compound; symmetry; case; experiment; functional; remark; result
V2MnO4; Fd-3m, cubic; -; ordered moment = 4.2 μB (for Mn, roughly, at 5 K, by neutron diffraction, on a powder), ordered moment = 1.3 μB (for V, roughly, at 5 K, by neutron diffraction, on a powder); r2SCAN+D3; D3 may have made this false; "local spin moment on Mn 3.86 μ_B; local spin moment on V 1.51 μ_B"
InHg7S6Cl5; P-1, triclinic; -; volume = 25.02 Å³/atom (293 K, diffraction); SCAN; -; volume per atom 26.0 Å³/atom
distorted inverse spinel VCuLiO4; -; -; optical gap = 2.15 eV (single crystal, along b, ellipsometry on cooling); DFT-HSE06; -; computed bandgap 3.49 eV
Cu2CsI3; Cmcm, orthorhombic; -; -; B3LYP; it relaxed far from the starting structure; computed bandgap 3.65 eV
half-Heusler SnNiTi; -; -; -; LAK; -; computed minimum direct band gap 1.35 eV
Al2SiO6H2; Pnma, orthorhombic; -; -; vdW-DF2; -; bulk modulus B 143 GPa
hexagonal MgB2; -; -; -; rev-vdW-DF2; the same as without the splitting, since it is a metal in rev-vdW-DF2; highest Γ-point phonon frequency including LO-TO splitting 684 cm⁻¹
ThOS; P4/nmm, tetragonal; structure relaxed at the r²SCAN level; optical gap = 2.22 eV (at an unstated temperature, by optical absorption, on a single crystal); LC-ωPBE; -; computed bandgap 6.77 eV
alpha-BiB3O6; -; -; bulk modulus = 38 GPa (high-pressure powder XRD); PBE, Reuss's bound, as under hydrostatic pressure; it relaxed far from the starting structure; bulk modulus B 30 GPa
Ba2GdNbO6; I4/m; -; static permittivity = 40 (Hakki-Coleman resonator); revPBE+D3; -; static dielectric constant 50.0
Cu2ZnGeSe4; I-4; -; -; r2SCAN0; -; formation energy from the elements -0.56 eV atom⁻¹
Hf3Si2; P4/mbm; -; a = 7, c = 3.671 Å (U3Si2 type); DFT-HSE06; -; "a-axis lattice constant 6.981 angstrom; c-axis lattice parameter 3.666 angstrom"
YCd4O10B3; Cm, monoclinic; -; -; DFT-PBEsol; -; formation energy from the elements -2.07 eV atom⁻¹
Li2B4O7; I41cd, tetragonal; -; formation enthalpy = -2.6819 eV/atom; DFT-HSE06; -; formation energy from the elements -2.53 eV atom⁻¹
Fe3C-type Pd3Si; -; -; -; revPBE; -; volume per atom 15.1 Å³/atom
B2 TlBr; -; -; a = 3.97 Å (CsCl type, 298 K); MS2; -; a-axis lattice constant 3.962 angstrom
cubic TiSrO3; -; -; C44 = 122 GPa (cubic perovskite); DFT-HSE06; -; "elastic stiffness constant C33 356 GPa; elastic stiffness constant C44 126 GPa; elastic stiffness constant C66 126 GPa"
corundum-type V2O3; R-3c; -; volume = 9.88 Å³/atom (diffraction); BLYP; -; volume per atom 10.2 Å³/atom
Fe4O5; Cmcm, orthorhombic; -; -; revPBE+D3; "D3 may have made this false; in its own antiferromagnetic order"; magnetic moment 0.00 μB per atom
witherite (BaCO3); -; -; volume = 15.23 Å³/atom (298 K, diffraction); rVV10; -; volume per atom 15.3 Å³/atom
NbN; Fm-3m; -; NbN (phase not stated): formation enthalpy = -237.7 kJ/mol (298 K); DFT-HSE06; -; formation energy from the elements -1.03 eV atom⁻¹
rock salt LaS; -; -; -; r2SCAN+rVV10, harmonic; the same as without the splitting, since it is a metal in r²SCAN+rVV10; highest Γ-point phonon frequency including LO-TO splitting 264 cm⁻¹
La3Ni; Pnma; -; -; revPBE+D3; -; magnetic moment 0.00 μB per atom
AlTi3C2; P63/mmc, hexagonal; -; bulk modulus = 165 GPa (295 K); DFT-r2SCAN; -; bulk modulus B 167 GPa